{"formula": "tetragonal Hf₂InGe (hafnium indium germanide)", "sg": "P4/mmm", "xc": "PET-OMat-S (machine-learned potential)", "ΔH_f [eV atom⁻¹]": -0.29}
{"formula": "trigonal Zr₄S₆SeTe", "sg": "P3m1", "xc": "PET-OMAD-S (machine-learned potential)", "remark": "doubtful: it includes the strain energy of another functional's geometry", "ΔH_f [eV atom⁻¹]": -1.47}
{"formula": "monoclinic Sc₄S₄TeSe", "sg": "C2/m", "xc": "rev-vdW-DF2", "ΔH_f [eV atom⁻¹]": -1.80}
{"formula": "tetragonal K₂MgCl₂Br₂", "sg": "I4/mmm", "xc": "GGA-PBEsol", "ΔH_f [eV atom⁻¹]": -1.90}
{"formula": "orthorhombic CuInSbS₄", "sg": "Imma", "xc": "GGA-PBEsol", "ΔH_f [eV atom⁻¹]": -0.38}
{"formula": "cubic ZrAuCuIn intermetallic", "sg": "F4̄3m", "xc": "RPA@r²SCAN", "ΔH_f [eV atom⁻¹]": -0.37}
{"formula": "orthorhombic C₂H₆IN", "sg": "Pbca", "xc": "PET-OMAD-S+D3(BJ) (machine-learned potential)", "remark": "doubtful: it relaxed to a cell whose proportions differ from the given one's by over 8%", "ΔH_f [eV atom⁻¹]": -0.11}
{"formula": "tetragonal Fe₅Pb intermetallic", "sg": "P4/mmm", "xc": "GGA-PBEsol", "ΔH_f [eV atom⁻¹]": 0.31}
{"formula": "rhombohedral PdCu intermetallic", "sg": "R3̄m", "xc": "r²SCAN", "ΔH_f [eV atom⁻¹]": -0.09, "expt.": "PdCu (Pm-3m): formation enthalpy = -25.3 kJ/mol"}
{"formula": "trigonal Mg₂Y₃Ga intermetallic", "sg": "P3̄m1", "xc": "r²SCAN", "ΔH_f [eV atom⁻¹]": -0.32}
{"formula": "orthorhombic Hf₂PdC (hafnium palladium carbide)", "sg": "Cmcm", "xc": "GGA-PBEsol", "ΔH_f [eV atom⁻¹]": -0.81}
{"formula": "tetragonal CsCuC₂ (cesium copper carbide)", "sg": "P4₂/mmc", "xc": "GGA-PBEsol", "ΔH_f [eV atom⁻¹]": 0.36}
{"formula": "orthorhombic Cu₂CdGeS₄", "sg": "Ama2", "xc": "MACE-MPA-0 (machine-learned potential)", "ΔH_f [eV atom⁻¹]": -0.31}
{"formula": "tetragonal Zn₂GeSnAs₄", "sg": "I4̄2m", "xc": "GGA-PBEsol", "ΔH_f [eV atom⁻¹]": -0.13}
{"formula": "trigonal InGa₃Sb₂As₂", "sg": "P3m1", "xc": "GGA-PBEsol", "ΔH_f [eV atom⁻¹]": -0.12}
{"formula": "monoclinic YHfTi₂N₄ (yttrium hafnium titanium nitride)", "sg": "P2/m", "xc": "r²SCAN", "ΔH_f [eV atom⁻¹]": -1.91}
{"formula": "trigonal Mn₂Al₂Si (manganese aluminum silicide)", "sg": "P3̄m1", "xc": "mBEEF", "ΔH_f [eV atom⁻¹]": -0.17}
{"formula": "trigonal VW₃Se₇Te", "sg": "P3m1", "xc": "rVV10", "ΔH_f [eV atom⁻¹]": -0.44}
{"formula": "tetragonal IrPdSi (iridium palladium silicide)", "sg": "P4/nmm", "xc": "r²SCAN", "ΔH_f [eV atom⁻¹]": -0.35}
{"formula": "rhombohedral Sc₂MoS (scandium molybdenum sulfide)", "sg": "R3̄m", "xc": "r²SCAN", "ΔH_f [eV atom⁻¹]": -0.76}
{"formula": "monoclinic BaSiSe₃", "sg": "C2/m", "xc": "PBEsol+D3(BJ)", "remark": "doubtful: it includes the strain energy of another functional's geometry", "ΔH_f [eV atom⁻¹]": -1.09}
{"formula": "trigonal CsCdIrCl₆ (cesium cadmium iridium chloride)", "sg": "P312", "xc": "SevenNet-l3i5+D3(BJ) (machine-learned potential)", "ΔH_f [eV atom⁻¹]": -1.12}
{"formula": "FeNiAl2", "sg": "P4/mmm", "xc": "SCAN+rVV10", "ΔH_f [eV atom⁻¹]": -0.58, "expt.": "AlFe0.5Ni0.5 (alloy, Pm-3m): formation enthalpy = -89 kJ/mol (high-temperature direct synthesis calorimetry)"}
{"formula": "KBaAgHfS4", "sg": "P-42c", "xc": "optB88-vdW", "remark": "doubtful: it includes the strain energy of another functional's geometry", "ΔH_f [eV atom⁻¹]": -1.63}